Zr5NbC6 in C2/m, interstitial F by r2SCAN meta-GGA → change of the cell's net moment with one F atom added 0.00 μB
nickeline (nickel arsenide), (20-21) surface, nonmagnetic calculation by DFT (PBEsol) → surface energy 1.0 J/m²
V4Ga2N in I41/amd by r2SCAN+rVV10 → magnetic moment 0.3 μB per atom
Y2Mo4O15 in P2_1/c by r2SCAN+U → volume 16 Å³ per atom; vs lab value: volume 15.79 Å³/atom (293 K, diffraction)